Simulation summary

Task: estimate the G₀W₀@r2SCAN result for InGaS$_{3}$ (space group Cmc2$_{1}$, #36) (gap: G0W0, wavelength: 589, thickness: 500).
Answer: calculated band gap by G0W0 to which the spectrum is moved 3.02 eV
In the lab, InGaS3 (P61) shows a band gap of 2.73 eV (imaging spectroscopic ellipsometry).